Calculated properties

According to DFT-r2SCAN, tetragonal TaCoNi$_2$ (I4/mmm, No. 139) has a mean atomic volume of 11.9 Å3/atom.
At the rSCAN level, CdZr3C2 (P63/mmc) shows a density of states within about 0.4 eV of the Fermi energy of 0.449 states/eV per atom.
At the HISS level, tetragonal cesium tetrabromomanganate(II) (I4/mmm, No. 139) (in the unit cell of Cs$_2$MnCl$_4$) shows an elastic constant C$_{11}$ of 66.34 GPa, an elastic constant C$_{12}$ of 23.71 GPa, an elastic constant C$_{13}$ of 24.00 GPa, an elastic constant C$_{33}$ of 71.27 GPa, an elastic constant C$_{44}$ of -3.29 GPa and a maximum spin magnetic moment on a single atom of 4.644 Bohr magnetons.
At the r2SCAN+D3(BJ) level, monoclinic ZrWV$_2$C$_4$ (C2/m, No. 12) shows a calculated bandgap energy of 0.00 eV.
At the optB86b-vdW level, triclinic C$_4$H$_5$IN$_2$O (P$\bar{1}$, No. 2) shows a calculated minimum direct band gap of 3.562 eV.
At the TASK level, orthorhombic ordered SnSe$_{0.5}$Te$_{0.5}$ (Pmn2$_1$, No. 31) shows an effective mass of electrons of 0.23 m_0.
According to DFT-PBEsol, MgScIr4 (F-43m) (+1% uniaxial strain along [111], other dimensions held) has a density of states within about 0.2 eV of the Fermi energy of 0.899 states/eV per atom, an E$_{strained}$ − E$_{unstrained}$ of 1.881 meV per atom and a uniaxial normal stress (compression negative) of 3.656 GPa.
At the HSE03 level, trigonal Ni$_4$Cu$_5$In$_3$ (P3m1, No. 156) shows a density of states within about 0.4 eV of the Fermi energy of 0.348 states/eV per atom.
At the DFT-r2SCAN level, InGa2Sb3N6 (Amm2) (on the lattice of InGa2Al3N6) shows a density of states within about 0.4 eV of the Fermi energy of 0.200 states/eV per atom.
At the DFT-HSE06 level, rhombohedral Ca$_4$MgTe$_5$ (R$\bar{3}$m, No. 166) (P = 1.5 GPa) shows a volumetric strain of -3.323 %.
According to GFN1-xTB (tight binding), ZrRu7 (Fm-3m) (remark: without LO-TO splitting) has a maximum zone-center phonon frequency (no LO-TO splitting) of 278 cm-1.
At the revTPSS level, orthorhombic PbAsSe (Pnna, No. 52) (remark: doubtful: it includes the strain energy of another functional's geometry) shows an E$_f$ of -0.03 eV atom⁻¹.
According to DFT-HSE06, tetragonal Fr$_2$PtH$_4$ (I4/mmm, No. 139) has a bulk modulus of 12 GPa.
According to SG4, orthorhombic MgGeSe$_3$ (Pnma, No. 62) has a density of states within about 0.4 eV of the Fermi energy of 0.338 states/eV per atom.
According to rVV10, rhombohedral Fe$_2$Sb$_3$ (R$\bar{3}$c, No. 167) (remark: doubtful) has a mean atomic volume of 20.2 Å3/atom.
According to DFT-PBEsol, tetragonal FeCo$_2$Sn (P4/mmm, No. 123) has an a of 4.058 angstrom, a c lattice constant of 3.125 angstrom, a density ρ of 9.434 g/cm3, an avg. NN distance r$_{NN}$ of 2.561 angstrom, a shortest bond length from Fe to its first coordination sphere of 2.561 angstrom and a longest Fe bond length in the first coordination shell of 3.125 angstrom.
According to DFT-PBEsol, orthorhombic Mn$_3$Nb$_2$Ru$_3$ (Cmmm, No. 65) has a mean atomic volume of 13.8 Å3/atom.
According to r2SCAN+D3(BJ), β-acetonitrile (C2H3N) (Cmc21) has a mean atomic volume of 9.5 Å3/atom. As measured, C2H3N (Cmc21) has a volume of 10.74 Å³/atom (206 K, diffraction).
According to DFT-PBEsol, cubic Mo$_3$Mg (Pm$\bar{3}$n, No. 223) has a ν$_H$ of 0.312, a longitudinal sound speed in the polycrystalline material of 6.182 km/s, a v$_t$ (polycrystal) of 3.231 km/s and a Θ$_D$ (elastic) of 431.6 K.
At the rSCAN level, KAuS2 (Cmcm) (remark: doubtful: it includes the strain energy of another functional's geometry) shows an E$_f$ of -0.65 eV atom⁻¹.
At the TM level, SbNiF6 (R-3) (at 6 GPa) shows a mean atomic volume of 11.6 Å3/atom.
According to BEEF-vdW, orthorhombic NbRuCoAl (Pmmm, No. 47) has an orbital moment of the most magnetic element of 0.041 Bohr magnetons.
According to PET-OMat-S (machine-learned potential), tetragonal NbMn$_4$Mo$_5$ (P4/mmm, No. 123) (remark: without LO-TO splitting) has a maximum zone-center phonon frequency (no LO-TO splitting) of 244 cm-1.
According to rev-vdW-DF2, orthorhombic Ta$_3$W$_2$Mo$_3$ (Pmmm, No. 47) (under biaxial strain of +2% in the (001) plane) has a density of states within about 0.2 eV of the Fermi energy of 0.529 states/eV per atom, an E$_{strained}$ − E$_{unstrained}$ of 18.70 meV per atom and a half-trace of the in-plane stress tensor (compression negative) of 9.098 GPa.
According to M05-2X, orthorhombic ScCN$_2$F (Cmcm, No. 63) has a calculated minimum direct band gap of 6.049 eV.
At the DFT-r2SCAN level, monoclinic Cs$_4$CdZnGe$_2$ (C2/m, No. 12) shows a directionally averaged hole effective mass (harmonic mean) of 0.642 m_0.
At the DFT-PBEsol level, zinc silicate phase II (uniaxially strained by -2% along [001]) (remark: without LO-TO splitting) shows a maximum zone-center phonon frequency (no LO-TO splitting) of 916 cm-1.
According to HSE06+D3, orthorhombic laughing gas (Pnma, No. 62) (strained +3.38% in shear between [001] and [100]) (remark: doubtful: the differences between the cells may be largely numerical noise or rounding) has an effective mass of electrons of 1.58 m_0.
At the rSCAN level, HCl (Pnma) (at 1.5 GPa) shows a calculated minimum direct band gap of 6.337 eV.
At the BEEF-vdW level, tetragonal TaMoN (P4/nmm, No. 129) shows a density of states within about 0.2 eV of the Fermi energy of 0.274 states/eV per atom, a G$_{VRH}$ of 168.3 GPa, a VRH Young's modulus of 424.8 GPa, an elastic constant C$_{11}$ of 545.3 GPa, an elastic constant C$_{12}$ of 206.8 GPa and an elastic constant C$_{13}$ of 172.3 GPa.
At the DFT-PBEsol level, hexagonal Mn$_3$S$_2$Se (P6$_3$mc, No. 186) shows a density of states within about 0.4 eV of the Fermi energy of 0.521 states/eV per atom, a near-E$_F$ spin polarization of -60.09 % and a maximum spin magnetic moment on a single atom of 4.132 Bohr magnetons.
At the DFT-r2SCAN level, orthorhombic Zr$_2$Co$_2$Au (Immm, No. 71) (remark: doubtful: the cells may be in different spin or electronic states, so their differences needn't come from the stated change) shows an E$_f$ of -0.35 eV atom⁻¹.